Calculated properties

- HfIr2B2 in I4/mmm: MACE-MPA-0 (machine-learned potential) (remark: without LO-TO splitting) maximum zone-center phonon frequency (no LO-TO splitting) 518 cm^-1
- wurtz-stannite Ag2ZnSiS4, under biaxial strain of +1% in the (001) plane: PBEsol (remark: without LO-TO splitting) maximum zone-center phonon frequency (no LO-TO splitting) 514 cm^-1
- indium(III) antimonide in I4/m: r2SCAN (remark: without LO-TO splitting) maximum zone-center phonon frequency (no LO-TO splitting) 105 cm^-1; vs measured: InSb (zinc blende, F-43m): highest zone-centre phonon 180 cm⁻¹ (Raman spectroscopy)
- CaNi2Si in Pmmn: PBEsol (remark: without LO-TO splitting) maximum zone-center phonon frequency (no LO-TO splitting) 418 cm^-1
- ω-iron in P6/mmm: HSE03 (remark: without LO-TO splitting) maximum zone-center phonon frequency (no LO-TO splitting) 248 cm^-1
- titanium diselenide in P63mc, (0001)-plane biaxial strain: +1.6%, cell clamped out of plane: rVV10 (remark: without LO-TO splitting) maximum zone-center phonon frequency (no LO-TO splitting) 279 cm^-1
- Al4N3P in P3m1: PBEsol (remark: without LO-TO splitting) maximum zone-center phonon frequency (no LO-TO splitting) 750 cm^-1
- In2GaAsBi2 in Imm2: PBEsol (remark: without LO-TO splitting) maximum zone-center phonon frequency (no LO-TO splitting) 207 cm^-1
- Fr2KYI6 in Fm-3m: PBEsol (remark: without LO-TO splitting) maximum zone-center phonon frequency (no LO-TO splitting) 170 cm^-1
- NaYRuH6 in F-43m: PBEsol (remark: without LO-TO splitting) maximum zone-center phonon frequency (no LO-TO splitting) 1847 cm^-1
- Cu3Ga2Al in P4/mmm: PBEsol (remark: without LO-TO splitting) maximum zone-center phonon frequency (no LO-TO splitting) 319 cm^-1
- GaAl3N3As in P3m1: PBEsol (remark: without LO-TO splitting) maximum zone-center phonon frequency (no LO-TO splitting) 702 cm^-1
- zinc-blende indium(III) phosphide in F-43m, under biaxial strain of -2% in the (110) plane: r2SCAN (remark: without LO-TO splitting) maximum zone-center phonon frequency (no LO-TO splitting) 309 cm^-1; vs measured: unstrained InP (zinc blende (B3), F-43m): highest zone-centre phonon 306.9 cm⁻¹ (confocal micro-Raman)
- TaCoGe in P4/nmm, uniaxially strained by -0.75% along [001]: PBEsol (remark: without LO-TO splitting) maximum zone-center phonon frequency (no LO-TO splitting) 322 cm^-1
- AlSbSiSe in P3m1: MACE-MPA-0+D3(BJ) (machine-learned potential) (remark: without LO-TO splitting) maximum zone-center phonon frequency (no LO-TO splitting) 398 cm^-1
- MnP-type palladium monosilicide: r2SCAN (remark: without LO-TO splitting) maximum zone-center phonon frequency (no LO-TO splitting) 378 cm^-1